LaIrSi (P213): theory against experiment

Lattice constant a: calculated: r2SCAN 6.413 Å | lab: 6.363 Å (diffraction); 6.377 Å (cubic LaIrSi type, X-ray powder diffraction)
Superconducting temperature: calculated: PBEsol + SOC, by McMillan's formula 0.15 K; r2SCAN 0 K; PBEsol + SOC 0.13 K; PBEsol + SOC, by Allen and Dynes formula 0.15 K; Eliashberg theory (on r²SCAN's linear response, with PBEsol's spin-orbit correction), by isotropic Eliashberg theory 0 K | lab: 2.3 K (LaIrSi (ZrOS) type)
Debye temperature: calculated: r2SCAN 193 K | lab: 205 K (polycrystal, calorimetric, T^3 term of the low-temperature heat capacity)
Band gap: calculated: revTPSS 0.00 eV; AM05 0.00 eV; r2SCAN 0.00 eV; PBEsol 0.00 eV; OFR2 0.00 eV; PBE 0.00 eV; HSE06 0.00 eV | lab: 0 eV (a metal, no gap)
Volume: calculated: PET-OMat-S (machine-learned potential) 22.24 Å³/atom; OFR2 21.58 Å³/atom; PBEsol 21.44 Å³/atom; revTPSS 21.55 Å³/atom; PBE 22.14 Å³/atom; r2SCAN 21.97 Å³/atom | lab: 21.47 Å³/atom (diffraction)